DFT results

| compound | space group | observed | theory | remark | energy of formation [eV per atom] |
|---|---|---|---|---|---|
| Au3 Nb4 | P6/mmm | - | HSE06 hybrid DFT | - | 0.1 |
| F3 Li2 Na1 | Immm | - | SevenNet-l3i5 (machine-learned potential) | - | -2.9 |
| Bi1 In1 O2 Y6 | Fm3̄m | - | SCAN | - | -1.6 |
| B3 P2 Sb1 | P4̄m2 | - | SCAN | doubtful: it includes the strain energy of another functional's geometry | -0.1 |
| Al3 Cd1 Ru2 | P4/mmm | - | HSE06 hybrid DFT | - | -0.6 |
| Ge2 Ir1 La1 Pt1 | I4̄m2 | - | SevenNet-0 (machine-learned potential) | - | -0.8 |
| Pd1 Ru5 Si4 Ta2 | I4/mmm | - | PET-MAD-S 1.6 (machine-learned potential) | - | -0.5 |
| As1 Cd1 P1 | C2 | - | r2SCAN meta-GGA | - | -0.2 |
| Ag1 As1 Ca1 | I4/mmm | - | DFT (PBEsol) | - | -0.7 |
| F6 Li1 V1 | Fm3̄m | - | DFT (PBEsol) | - | -2.8 |
| NaLiPdF6 | P312 | - | RPA@r²SCAN | - | -2.1 |
| F6 K1 Na3 Rb2 | C2 | - | r²SCAN+D3(BJ) | doubtful: it includes the strain energy of another functional's geometry | -2.9 |
| Ba1 O6 Pb1 Zr2 | Imm2 | - | MS-B86bl | - | -2.8 |
| Al1 Ga2 La1 Pt1 | Imm2 | - | HSE06 hybrid DFT | doubtful: it includes the strain energy of another functional's geometry | -1.0 |
| half-Heusler TiIrAs | - | - | RPA@r²SCAN | - | -0.8 |
| Mo1 Pd1 V2 | P4/mmm | - | DFT (PBEsol) | - | -0.1 |
| Ga2 Y1 Zn2 | I4/mmm | - | AM05 | - | -0.4 |
| Ge3 Si1 V8 | P422 | - | DFT (PBEsol) | - | -0.3 |
| AgCuCdGeS4 | I-4 | - | DFT (PBEsol) | - | -0.4 |
| Lu6 P3 Se2 Te1 | C2/m | - | HSE06 hybrid DFT | - | -1.8 |
| gallium antimonide | P4₂/mnm | GaSb (F-43m): formation enthalpy -41.9 kJ/mol | r2SCAN meta-GGA | - | -0.1 |
| Ag1 Nb1 Ni4 | F4̄3m | - | optPBE-vdW | - | -0.1 |
| C1 Ti6 | Cmmm | - | DFT (PBEsol) | - | -0.2 |
| Mo2 S1 Se1 Te2 | Pm | - | rSCAN | doubtful: it includes the strain energy of another functional's geometry | -0.5 |